DFT results

formula, space group, system, measured, theory, remark, result
Ge3Si3N8, R3, -, -, HSE06@PBE, -, theoretical band gap E_g 4.81 eV
SnSiGe₂O₈, P2/m, strained +3.38% in shear between [001] and [010], -, PBEsol+D3(BJ), -, theoretical band gap E_g 1.38 eV
SrCa₂V₂O₇, Cmcm, -, -, PBE+U, -, formation energy -3.00 eV per atom
PbSb, P6/mmm, -, "PbSb (phase not stated): band gap 0 eV (a metal, no gap)", PBEsol, -, theoretical band gap E_g 0.00 eV
Mn₃S₂Te, P3m1, at the lattice parameters of Cd₃S₂Te, -, r²SCAN, -, magnetic moment 2.50 μB/atom
Ti₄CoNi₃Si₄, Pm, -, -, SCAN, doubtful: it includes the strain energy of another functional's geometry, formation energy -0.85 eV per atom
fluorite-type cobalt disilicide, Fm3̄m, -, "density 4.94 g/cm³ (cubic, theoretical density), a = 5.376 Å (fluorite type)", PBE, -, "mass density 4.965 g/cc; mean NN distance 2.321 Å; unit cell dimension a 5.360 Å; ⟨d_NN⟩ (Co site, 8-fold coordination) 2.321 Å"
IrCo₄Ni₂, Cm, -, -, LDA, -, N(E) within ~0.2 eV of E_F 1.372 states/eV per atom; spin polarization near E_F -26.05 %; largest atomic spin magnetic moment 1.552 Bohr magnetons
Ge, P43212, -, volume 20.45 Å³/atom (diffraction), PBE, -, V/N 21.5 Å³ per atom
CoNi₃Si₈, Pm3̄m, -, -, SevenNet-l3i5 (machine-learned potential), -, V/N 13.2 Å³ per atom
Zr₂V₃Pb₃Si, P6̄2m, -, -, PBE, -, largest atomic spin magnetic moment 1.600 Bohr magnetons
ScInGa₂O₆, R3, at the lattice parameters of ScAl₂InO₆, -, r²SCAN, -, conduction-band effective mass 0.34 m_e